{"compound": "HfSi5N8", "space_group": "I-4", "method": "GFN1-xTB (tight binding)", "elastic constant C33 [GPa]": 246.6, "elastic constant C44 [GPa]": 80.94}
{"compound": "zinc-blende SiGe", "space_group": "F-43m", "method": "Tersoff (force field)", "shear modulus (Hill average) [GPa]": 56.96, "Young's modulus (Hill average) [GPa]": 140.1, "energy relative to the Pmma structure [meV/atom]": 1.65, "Poisson's ratio (Hill average)": 0.230, "Vickers hardness (empirical estimate) [GPa]": 8.601, "longitudinal speed of sound in a polycrystal [km/s]": 6.424}
{"compound": "V2O3", "space_group": "Pnma", "method": "SevenNet-0 (machine-learned potential)", "volume [Å³ per atom]": 9.9, "observed": "V2O3 (R-3c): volume = 9.91 Å³/atom (diffraction)"}
{"compound": "WMo", "space_group": "P21/m", "method": "DFT (PBEsol)", "volume [Å³ per atom]": 15.5}
{"compound": "SnGeSeTe", "space_group": "R3m", "method": "DFT (PBE)", "lowest optical phonon at the zone centre (negative if imaginary) [cm⁻¹]": 58.03}
{"compound": "antiperovskite Sc3InN", "space_group": "Pm-3m", "system": "under biaxial strain of +1% in the (001) plane, other dimensions fixed", "method": "DFT (PBE)", "theoretical band gap [eV]": 0.00}
{"compound": "Hf2N", "space_group": "P42/mnm", "system": "[001] axis strained uniaxially by +3%", "method": "DFT (PBE)", "density of states within about 0.2 eV of the Fermi level [states/eV per atom]": 0.451, "energy relative to the unstrained cell [meV/atom]": 14.33, "uniaxial stress, positive in tension [GPa]": 9.657}
{"compound": "GaAlSb2", "space_group": "Cm", "system": "under +6.75% shear between [100] and [010]", "method": "PET-MAD-S 1.6 (machine-learned potential)", "energy relative to the unstrained cell [meV/atom]": 9.106, "shear stress [GPa]": 1.546}
{"compound": "WP", "space_group": "I41md", "method": "DFT (PBEsol)", "remark": "without LO-TO splitting", "highest zone-center phonon frequency [cm⁻¹]": 450}
{"compound": "zinc-blende CdS", "space_group": "F-43m", "system": "-1.5% biaxial strain in the (001) plane, other dimensions held", "method": "DFT (PBE)", "remark": "without LO-TO splitting", "highest zone-center phonon frequency [cm⁻¹]": 233, "observed": "CdS (F-43m): highest zone-centre phonon = 246 cm⁻¹ (film, 4.1 nm, 100 K, in situ resonant Raman)"}
{"compound": "TaNb4N5", "space_group": "P-6m2", "method": "DFT (PBE)", "remark": "doubtful", "density of states within about 0.2 eV of the Fermi level [states/eV per atom]": 0.095}
{"compound": "Cs2Ni3P2I2", "space_group": "Fmm2", "system": "under biaxial strain of +1% in the (100) plane, other dimensions fixed", "method": "DFT (PBEsol)", "energy relative to the unstrained cell [meV/atom]": 0.451, "mean in-plane stress, positive in tension [GPa]": 0.322}